Computed values

1. TaNbCo₆ intermetallic (P6̄m2, No. 187), +3.6% uniaxial strain along [1-100], other dimensions held: PBEsol density of states within about 0.2 eV of the Fermi level 1.027 states/eV per atom, uniaxial stress, positive in tension 13.98 GPa
2. hafnium zirconium selenide (HfZr₃Se₈) (P3̄m1, No. 164), +1.5% biaxial strain in the (0001) plane: LDA (VWN) (remark: doubtful: the gap is so narrow that the bands may be crossed or inverted) calculated smallest direct gap 0.164 eV
3. cubic lead titanium oxide (Pm3̄m, No. 221): PET-MAD-S 1.6+D3(BJ) (machine-learned potential) volume 12.1 Å³/atom; vs measured: PbTiO3 (P4mm): volume 12.67 Å³/atom (158 K, diffraction)
4. ScInO3 (R3c): PBEsol elastic constant C13 118.6 GPa, elastic constant C33 229.9 GPa, elastic constant C44 71.24 GPa, Poisson's ratio (Hill average) 0.322, longitudinal speed of sound in a polycrystal 6.889 km/s, transverse speed of sound in a polycrystal 3.527 km/s